Relaxed structures from a DFT study of K on Al's site in Y3Al5O12 (Ia-3d)

They can include metastable forms and reference structures, such as a clean host or a free molecule. Learned potentials proposed many of the starting structures, and made any amorphous part.

A periodic cell (Al19KO48Y12, charge +1, net moment 1 μB), relaxed in DD-RSH-CAM with forces of up to 0.17 eV/Å left:
80
Lattice="6.0052 6.0052 -6.0052 6.0052 6.0052 6.0052 6.0052 -6.0052 -6.0052" pbc="T T T"
O 11.125 0.763 -10.383
Al 10.366 0.001 -8.938
O 13.157 2.477 -8.775
O 9.259 1.222 -8.375
Al 12.012 3.033 -7.531
O 8.414 3.437 -7.164
O 7.749 -0.43 -6.637
O 11.426 1.794 -6.47
O 12.62 4.188 -6.358
O 7.063 -3.591 -6.162
Al 9.025 -1.498 -6.192
Al 12.04 0.062 -6.16
Y 8.945 1.512 -6.044
Al 12.033 5.966 -6.026
Al 9.181 4.466 -5.941
Y 15.079 4.458 -5.863
O 6.651 1.72 -5.659
O 10.229 -0.357 -5.624
O 16.245 6.516 -5.474
O 13.75 6.333 -5.387
O 8.196 5.612 -5.133
O 14.433 2.616 -4.782
O 9.714 3.247 -4.773
O 8.73 -2.49 -4.708
Y 5.802 -2.864 -4.496
Al 5.993 2.891 -4.511
Y 12.012 2.951 -4.509
O 12.383 0.662 -4.402
O 6.398 -0.632 -4.188
O 11.585 5.414 -4.232
O 8.696 1.144 -3.619
O 15.334 4.756 -3.524
O 9.351 7.229 -3.485
Y 10.514 -0.212 -3.402
O 7.237 3.482 -3.373
O 13.191 8.441 -3.39
O 4.791 2.329 -3.338
Y 7.582 5.866 -3.068
Y 4.486 0.029 -2.975
Al 7.544 -0.021 -2.96
Al 9.088 2.889 -2.959
Al 10.486 5.981 -2.997
Y 13.434 5.989 -3.017
Al 8.961 8.956 -2.871
O 13.215 3.656 -2.701
O 4.741 -2.371 -2.578
O 10.9 2.314 -2.492
O 2.515 1.174 -2.422
O 9.377 4.727 -2.422
O 8.728 -1.168 -2.297
O 5.675 5.478 -1.943
O 6.405 0.595 -1.791
O 11.618 6.591 -1.8
Y 6.033 2.934 -1.532
Al 12.114 3.136 -1.46
Y 11.931 8.964 -1.514
O 8.465 2.556 -1.153
O 3.649 3.303 -1.245
O 9.551 8.639 -1.199
O 7.827 6.378 -0.676
O 4.286 -0.367 -0.649
O 11.303 4.279 -0.382
Y 9.013 4.547 -0.042
Al 11.992 6.008 -0.001
Al 9.007 7.501 0.003
Y 3.157 1.469 0.124
Al 8.843 1.611 0.265
O 6.569 4.231 0.298
O 5.457 1.778 0.352
O 11.269 9.962 0.355
O 10.228 6.402 0.594
O 9.51 2.808 1.3
Al 6.001 3.028 1.466
O 8.703 4.848 2.332
O 4.625 3.494 2.464
Al 7.484 5.979 2.787
Al 8.982 8.953 3.02
Al 8.94 3.1 3.062
O 6.278 5.042 3.598
K 6.315 6.122 5.606

A periodic cell (Al19KO48Y12, charge +3, net moment 1 μB), relaxed in DD-RSH-CAM:
80
Lattice="6.0052 6.0052 -6.0052 6.0052 6.0052 6.0052 6.0052 -6.0052 -6.0052" pbc="T T T"
O 11.124 0.691 -10.456
Al 10.357 0.007 -8.966
O 13.146 2.493 -8.75
Al 14.888 2.942 -8.756
O 9.24 1.234 -8.403
Al 11.981 3.054 -7.518
O 8.371 3.438 -7.162
O 7.772 -0.445 -6.588
O 11.403 1.821 -6.457
O 12.633 4.203 -6.354
Al 9.08 -1.493 -6.167
Al 12.047 0.095 -6.169
O 7.124 -3.539 -6.119
Y 8.984 1.507 -6.065
Al 5.994 -0.038 -5.99
Al 12.006 5.987 -6.015
Al 9.151 4.467 -5.914
Y 14.922 4.5 -5.872
O 6.631 1.728 -5.661
O 10.247 -0.31 -5.608
O 13.727 6.363 -5.386
O 8.149 5.623 -5.124
O 14.431 2.628 -4.788
O 9.692 3.241 -4.755
O 9.214 -2.517 -4.596
Y 5.777 -2.882 -4.501
Y 12.001 2.962 -4.501
O 12.378 0.673 -4.397
Al 6.054 2.775 -4.411
O 6.394 -0.66 -4.186
O 11.579 5.42 -4.224
O 8.628 1.168 -3.607
O 15.331 4.754 -3.551
Y 10.489 -0.022 -3.37
O 7.229 3.503 -3.357
O 9.382 7.279 -3.401
O 13.126 8.443 -3.402
O 4.775 2.301 -3.336
Y 4.453 -0.001 -2.957
Al 7.513 -0.038 -2.951
Y 7.586 5.893 -3.044
Al 10.496 5.984 -2.971
Y 13.435 5.954 -3.018
Al 9.057 2.911 -2.949
O 13.215 3.655 -2.702
O 4.721 -2.37 -2.576
O 10.92 2.256 -2.476
O 2.463 1.133 -2.419
O 9.38 4.728 -2.42
O 8.715 -1.194 -2.311
O 5.667 5.518 -1.953
O 6.38 0.588 -1.783
O 11.65 6.584 -1.782
Y 6.009 2.942 -1.529
Y 12.074 8.877 -1.524
Al 12.142 3.127 -1.445
O 3.643 3.304 -1.253
O 8.46 2.559 -1.165
O 9.675 8.702 -1.14
O 7.845 6.426 -0.684
O 4.268 -0.378 -0.625
O 11.299 4.26 -0.387
Y 9.014 4.549 -0.056
Al 9.043 7.508 0.025
Y 3.155 1.461 0.12
Al 8.86 1.6 0.23
O 6.597 4.263 0.251
O 10.245 0.454 0.448
O 5.441 1.802 0.35
O 11.273 9.958 0.435
O 10.242 6.39 0.607
O 9.511 2.775 1.291
Al 6.051 3.065 1.388
O 4.442 3.66 2.135
O 8.679 4.808 2.322
Al 7.449 5.918 2.763
Al 8.953 3.087 3.044
Al 8.963 8.946 3.018
O 6.177 4.906 3.498
K 6.345 6.175 5.479

A periodic cell (Al19KO48Y12, charge -1, net moment 1 μB), relaxed in HSE06 with forces of up to 0.16 eV/Å left:
80
Lattice="6.0052 6.0052 -6.0052 6.0052 6.0052 6.0052 6.0052 -6.0052 -6.0052" pbc="T T T"
O 11.629 0.854 -9.907
Al 8.983 3.006 -8.983
Al 10.495 0.038 -8.909
O 13.234 2.449 -8.629
O 9.305 1.219 -8.335
Al 12.015 2.996 -7.492
O 8.439 3.401 -7.172
O 7.763 -0.405 -6.629
O 11.398 1.77 -6.405
O 7.052 -3.715 -6.273
O 12.63 4.192 -6.349
Al 9.002 -1.511 -6.092
Al 5.993 0.006 -5.994
Al 12.005 -0.001 -6.021
Y 8.977 1.495 -5.997
Al 9.145 4.476 -5.957
Y 15.027 4.51 -6.006
Al 12.047 5.984 -6.005
O 6.661 1.739 -5.642
O 10.19 -0.384 -5.442
O 13.761 6.368 -5.324
O 8.177 5.641 -5.152
O 8.358 -2.621 -4.854
O 14.412 2.626 -4.77
O 9.706 3.288 -4.769
Al 5.974 2.911 -4.502
Y 12.027 2.964 -4.494
Y 5.911 -2.982 -4.424
O 12.367 0.664 -4.284
O 6.347 -0.581 -4.196
O 11.599 5.406 -4.23
O 8.655 1.223 -3.601
O 15.412 4.815 -3.567
O 9.382 7.256 -3.549
O 7.199 3.575 -3.407
O 13.217 8.412 -3.357
O 4.797 2.323 -3.313
Y 10.494 -0.084 -3.058
Y 4.504 0.011 -2.979
Al 7.521 0.006 -3.009
Al 3.016 2.99 -3.005
Al 9.02 2.997 -2.99
Y 7.493 6.029 -3.015
Al 10.483 5.999 -3.005
Y 13.503 6.024 -3.031
Al 8.98 8.972 -2.955
O 13.251 3.693 -2.697
O 4.77 -2.4 -2.594
O 8.603 -1.277 -2.521
O 10.878 2.428 -2.539
O 2.569 1.168 -2.412
O 9.372 4.778 -2.396
O 6.424 0.596 -1.771
O 11.634 6.586 -1.797
O 5.636 5.337 -1.75
Y 6.022 3.025 -1.511
Al 12.084 3.193 -1.498
Y 11.945 8.981 -1.496
O 8.336 2.703 -1.212
O 3.635 3.333 -1.23
O 9.558 8.63 -1.227
O 9.849 0.352 -0.896
O 4.302 -0.389 -0.668
O 7.8 6.371 -0.605
O 11.335 4.257 -0.327
K 12.069 0.107 -0.109
Al 8.896 1.504 -0.046
Y 9.012 4.516 -0.013
Al 9.001 7.518 0.007
Y 3.166 1.446 0.084
O 5.446 1.792 0.358
O 6.607 4.233 0.404
O 11.188 9.933 0.363
O 10.224 6.41 0.604
O 9.579 2.595 1.188
Al 6.006 3.013 1.517
O 8.724 4.782 2.321
O 4.69 3.527 2.554
Al 7.51 5.946 2.861
O 6.355 5.085 3.798

A periodic cell (Al19KO48Y12, net moment 2 μB), relaxed in HSE06 with forces of up to 0.14 eV/Å left:
80
Lattice="6.0052 6.0052 -6.0052 6.0052 6.0052 6.0052 6.0052 -6.0052 -6.0052" pbc="T T T"
O 11.648 0.868 -9.904
Al 10.502 0.048 -8.913
O 13.257 2.522 -8.617
O 9.307 1.217 -8.342
Al 12.009 3.009 -7.486
O 8.423 3.397 -7.182
O 7.764 -0.403 -6.633
O 11.404 1.765 -6.414
O 7.074 -3.682 -6.273
O 12.622 4.183 -6.322
Al 8.997 -1.516 -6.094
Al 5.997 0.02 -5.983
Y 8.98 1.5 -6.013
Al 9.113 4.48 -5.962
Al 12.036 5.968 -5.992
Y 15.023 4.421 -5.879
O 6.66 1.752 -5.634
O 10.198 -0.386 -5.463
O 13.778 6.325 -5.329
O 8.102 5.648 -5.202
O 8.406 -2.594 -4.808
O 14.417 2.587 -4.754
O 9.701 3.299 -4.773
Al 5.975 2.928 -4.497
Y 12.013 2.956 -4.487
Y 5.937 -2.959 -4.412
O 12.395 0.655 -4.309
O 6.384 -0.577 -4.178
O 11.605 5.407 -4.214
O 8.685 1.22 -3.624
O 15.42 4.81 -3.571
O 9.375 7.234 -3.537
O 7.207 3.576 -3.403
O 13.22 8.406 -3.362
O 4.795 2.327 -3.317
Y 10.546 -0.125 -3.198
Y 4.513 0.004 -2.964
Al 7.52 0.066 -2.989
Al 3.013 2.962 -2.977
Al 9.023 2.994 -3.001
Y 7.493 5.981 -3.047
Al 10.496 5.992 -2.985
Y 13.499 6.025 -3.013
Al 14.991 9.001 -2.982
Al 9.007 8.942 -2.915
O 13.258 3.694 -2.703
O 4.766 -2.404 -2.603
O 10.895 2.395 -2.507
O 8.624 -1.19 -2.381
O 2.576 1.153 -2.407
O 9.39 4.757 -2.396
O 6.421 0.616 -1.75
O 5.64 5.333 -1.762
O 11.634 6.599 -1.783
Y 6.007 3.032 -1.502
Al 12.092 3.22 -1.499
Y 11.97 9.004 -1.484
O 8.322 2.69 -1.233
O 3.633 3.322 -1.221
O 9.571 8.627 -1.198
O 9.744 0.274 -1.045
O 4.297 -0.397 -0.645
O 7.813 6.354 -0.634
O 11.35 4.271 -0.319
K 11.971 0.203 -0.156
Al 8.815 1.502 -0.064
Y 9.031 4.501 -0.016
Al 6.026 6.006 -0.048
Al 9.005 7.484 0.009
Y 3.165 1.443 0.103
O 5.448 1.782 0.378
O 6.605 4.23 0.406
O 11.207 9.98 0.376
O 10.232 6.396 0.621
O 9.594 2.54 1.139
Al 6.008 3.01 1.52
O 8.732 4.759 2.311
O 4.68 3.531 2.563
Al 7.529 5.935 2.853
O 6.352 5.099 3.791

A periodic cell (Al19KO48Y12, charge -1, net moment 1 μB), relaxed in DD-RSH-CAM with forces of up to 0.13 eV/Å left:
80
Lattice="6.0052 6.0052 -6.0052 6.0052 6.0052 6.0052 6.0052 -6.0052 -6.0052" pbc="T T T"
O 11.637 0.85 -9.896
Al 8.987 3.004 -8.985
Al 14.983 2.979 -8.963
Al 10.5 0.044 -8.9
O 13.235 2.466 -8.623
O 9.306 1.218 -8.346
Al 12.014 2.998 -7.495
O 8.458 3.402 -7.173
O 7.763 -0.41 -6.618
O 11.414 1.769 -6.41
O 7.004 -3.764 -6.347
O 12.617 4.186 -6.347
Al 8.982 -1.528 -6.065
Al 5.996 0.016 -5.99
Al 12.005 -0.002 -6.019
Y 8.97 1.491 -6.003
Al 9.148 4.478 -5.956
Y 15.03 4.507 -6.005
Al 12.047 5.981 -6.007
O 6.656 1.739 -5.642
O 10.181 -0.391 -5.446
O 13.757 6.371 -5.342
O 8.187 5.644 -5.151
O 8.329 -2.663 -4.882
O 14.427 2.633 -4.767
O 9.692 3.286 -4.776
Al 5.968 2.898 -4.499
Y 12.022 2.946 -4.503
Y 5.938 -2.979 -4.416
O 12.363 0.647 -4.285
O 6.348 -0.563 -4.192
O 11.596 5.425 -4.228
O 8.662 1.221 -3.593
O 15.419 4.824 -3.558
O 9.383 7.257 -3.526
O 7.191 3.562 -3.406
O 13.219 8.422 -3.352
O 4.796 2.333 -3.306
Y 10.49 -0.099 -3.053
Y 4.506 0.017 -2.963
Al 7.523 0.01 -3.005
Al 3.016 2.994 -2.998
Al 9.013 3.002 -2.997
Y 7.499 6.034 -3.005
Al 10.488 6.001 -3.002
Y 13.506 6.026 -3.044
O 13.247 3.695 -2.703
O 4.781 -2.413 -2.609
O 10.877 2.459 -2.555
O 8.608 -1.269 -2.542
O 2.572 1.161 -2.439
O 9.374 4.783 -2.406
O 6.432 0.588 -1.767
O 11.637 6.574 -1.799
O 5.641 5.352 -1.745
Y 6.021 3.039 -1.502
Al 12.057 3.238 -1.533
Y 11.938 8.983 -1.501
O 8.347 2.711 -1.216
O 3.619 3.334 -1.223
O 9.534 8.637 -1.226
O 9.848 0.35 -0.886
O 4.308 -0.39 -0.651
O 7.806 6.371 -0.584
O 11.362 4.266 -0.325
K 12.064 0.077 -0.094
Al 8.894 1.505 -0.057
Y 9.022 4.517 0.002
Al 9.002 7.523 0.01
Y 3.179 1.456 0.111
O 5.452 1.797 0.367
O 6.595 4.232 0.41
O 11.187 9.91 0.367
O 10.227 6.417 0.587
O 9.575 2.594 1.177
Al 6.012 3.015 1.522
O 8.724 4.78 2.332
O 4.702 3.507 2.566
Al 7.51 5.94 2.858
O 6.357 5.093 3.798

A periodic cell (Al19KO48Y12, net moment 2 μB), relaxed in DD-RSH-CAM:
80
Lattice="6.0052 6.0052 -6.0052 6.0052 6.0052 6.0052 6.0052 -6.0052 -6.0052" pbc="T T T"
O 11.639 0.86 -9.9
Al 8.991 3.01 -8.975
Al 14.991 2.995 -8.97
Al 10.501 0.046 -8.902
O 13.25 2.498 -8.611
O 9.306 1.217 -8.347
Al 12.011 2.997 -7.491
O 8.447 3.408 -7.179
O 7.771 -0.411 -6.606
O 6.955 -3.796 -6.392
O 11.413 1.763 -6.414
O 12.613 4.175 -6.332
Al 8.981 -1.533 -6.036
Al 6.01 0.014 -5.982
Y 8.968 1.497 -6.015
Al 9.131 4.487 -5.96
Al 12.039 5.968 -6.008
Y 15.011 4.405 -5.923
O 6.654 1.742 -5.642
O 10.198 -0.39 -5.459
O 13.786 6.326 -5.371
O 8.151 5.661 -5.179
O 8.379 -2.637 -4.805
O 14.434 2.604 -4.771
O 9.686 3.293 -4.784
Al 5.969 2.898 -4.497
Y 12.006 2.944 -4.511
Y 5.976 -2.959 -4.397
O 12.388 0.645 -4.312
O 6.369 -0.572 -4.177
O 11.611 5.429 -4.224
O 8.679 1.206 -3.592
O 15.417 4.813 -3.556
O 9.389 7.252 -3.524
O 7.196 3.554 -3.407
O 13.229 8.414 -3.368
O 4.793 2.335 -3.304
Y 10.533 -0.15 -3.21
Y 4.509 0.015 -2.959
Al 7.531 0.017 -2.988
Al 3.009 2.971 -2.977
Al 9.008 2.995 -3.013
Y 7.505 6.028 -3.011
Al 10.497 6.001 -2.998
Y 13.506 6.014 -3.012
O 13.235 3.685 -2.71
O 4.783 -2.413 -2.61
O 10.851 2.433 -2.557
O 8.663 -1.197 -2.406
O 2.576 1.162 -2.439
O 9.388 4.77 -2.408
O 6.43 0.585 -1.759
O 5.645 5.347 -1.756
O 11.646 6.571 -1.792
Al 12.019 3.242 -1.563
Y 6.006 3.042 -1.508
Y 11.948 8.982 -1.503
O 8.331 2.702 -1.213
O 3.596 3.325 -1.203
O 9.549 8.627 -1.223
O 9.839 0.396 -0.919
O 4.303 -0.386 -0.642
O 7.818 6.359 -0.609
O 11.386 4.255 -0.315
K 12.026 0.075 -0.096
Al 8.794 1.572 0.011
Y 9.032 4.529 -0.005
Al 6.022 6.005 -0.042
Al 9.016 7.496 -0.003
Y 3.197 1.469 0.144
O 5.471 1.791 0.365
O 6.6 4.23 0.404
O 11.185 9.921 0.368
O 10.237 6.398 0.59
O 9.579 2.591 1.177
Al 6.019 3.011 1.516
O 8.727 4.775 2.331
O 4.715 3.519 2.567
Al 7.521 5.944 2.855
O 6.339 5.124 3.792
